Q: What does r²SCAN give for BaAlGaPo₄ (space group I222)?
A: The mean atomic volume is 38.5 A^3/atom.

Task: estimate the PET-OMat-S (machine-learned potential) result for La₂NiZn (space group Amm2).
Answer: mean atomic volume 25.5 A^3/atom

Q: What does PET-OMAD-S (machine-learned potential) give for InAl₅As₃Sb₃ (space group P3m1)?
A: The mean atomic volume is 26.8 A^3/atom.

Task: estimate the r2SCAN-L result for NbRh₂Al₃ (space group P4/mmm).
Answer: mean atomic volume 14.4 A^3/atom

Task: estimate the HSE06 result for Sr₄As₂ClBr (space group P2/m).
Answer: mean atomic volume 32.6 A^3/atom

Q: What does r²SCAN give for Ba₂P (space group Fm3̄m)?
A: The mean atomic volume is 37.8 A^3/atom.

Task: estimate the HSE06 result for Sr3GaO (space group Pm-3m).
Answer: mean atomic volume 27.3 A^3/atom

Q: What does MACE-MPA-0+D3(BJ) (machine-learned potential) give for SrScPO (space group Pmc21)?
A: The mean atomic volume is 22.7 A^3/atom.

Task: estimate the r²SCAN result for Al₈P₃As₄Sb (space group Pm).
Answer: mean atomic volume 22.7 A^3/atom

Task: estimate the r²SCAN result for Zn₆S₂TeSe₃ (space group P1).
Answer: mean atomic volume 22.5 A^3/atom

Task: estimate the r2SCAN0 result for Ga7P2As2Sb3 (space group R3m).
Answer: mean atomic volume 24.1 A^3/atom

Q: What does WC give for SrAuPtSi₂ (space group I4̄m2)?
A: The mean atomic volume is 19.0 A^3/atom.

Q: What does PET-OMat-S (machine-learned potential) give for Ru₅Co (space group P4/mmm)?
A: The mean atomic volume is 13.3 A^3/atom.

Task: estimate the MS-PBEl result for V2GaC (space group P63/mmc) (+3.6% uniaxial strain along [11-20]).
Answer: mean atomic volume 12.0 A^3/atom

Task: estimate the HSE06 result for CaZrRhAl (space group F4̄3m).
Answer: mean atomic volume 18.2 A^3/atom

Q: What does optPBE-vdW give for PbCd₅Te₆ (space group R3)?
A: The mean atomic volume is 38.5 A^3/atom.

Q: What does r²SCAN give for CsPbBr3 (space group I4/mcm) (+0.8% biaxial strain in the (110) plane)?
A: The mean atomic volume is 41.2 A^3/atom.
As measured, unstrained CsPbBr3 (Pnma) has a volume of 39.66 Å³/atom (293 K, diffraction).

Q: What does LDA give for TlHfS₂Cl (space group P2₁/m)?
A: The mean atomic volume is 24.0 A^3/atom.

Task: estimate the SevenNet-l3i5 (machine-learned potential) result for Mn2CoGa (space group F-43m) (+1.2% biaxial strain in the (001) plane).
Answer: mean atomic volume 12.5 A^3/atom

Task: estimate the HSE06 result for Cs₂HgS₂ (space group I4/mmm).
Answer: mean atomic volume 44.1 A^3/atom

Task: estimate the r2SCAN+SOC result for Hf2ZrN (space group Cmmm).
Answer: mean atomic volume 17.6 A^3/atom

Task: estimate the WC result for wurtzite CdSe (at 2 GPa).
Answer: mean atomic volume 27.1 A^3/atom
Experimentally, CdSe (P63mc) at ambient pressure has a volume of 28.05 Å³/atom (diffraction).

Q: What does r²SCAN give for AgAlSiS₄ (space group I4̄) (+1% biaxial strain in the (001) plane)?
A: The mean atomic volume is 22.3 A^3/atom.

Q: What does MACE-MPA-0 (machine-learned potential) give for MgYNO (space group P4/mmm)?
A: The mean atomic volume is 12.7 A^3/atom.

Q: What does r²SCAN give for SrCaIr₄Ge₄ (space group Cmmm) (+1% biaxial strain in the (001) plane)?
A: The mean atomic volume is 18.7 A^3/atom.

Task: estimate the r2SCAN-L result for ordered AlP₀.₆As₀.₄ (space group R3m) (+2.4% biaxial strain in the (0001) plane).
Answer: mean atomic volume 22.1 A^3/atom

Task: estimate the r²SCAN result for ordered ZnS₀.₇₅Te₀.₂₅ (space group R3m).
Answer: mean atomic volume 21.7 A^3/atom

Q: What does SevenNet-l3i5 (machine-learned potential) give for Ti₂Ni₂GeSi (space group R3m)?
A: The mean atomic volume is 14.6 A^3/atom.

Task: estimate the HSE06 result for Y₂Ni₂Te (space group P6̄m2).
Answer: mean atomic volume 22.2 A^3/atom

Task: estimate the GGA-PBEsol result for Ir₂PtNiAl₂ (space group P4mm).
Answer: mean atomic volume 13.2 A^3/atom

Task: estimate the PET-OMat-S (machine-learned potential) result for Ti2AuNiAl2 (space group P-6m2).
Answer: mean atomic volume 15.3 A^3/atom

Task: estimate the LDA result for Ba4SeTe3 (space group Pmmm) (-2.4% biaxial strain in the (001) plane).
Answer: mean atomic volume 37.9 A^3/atom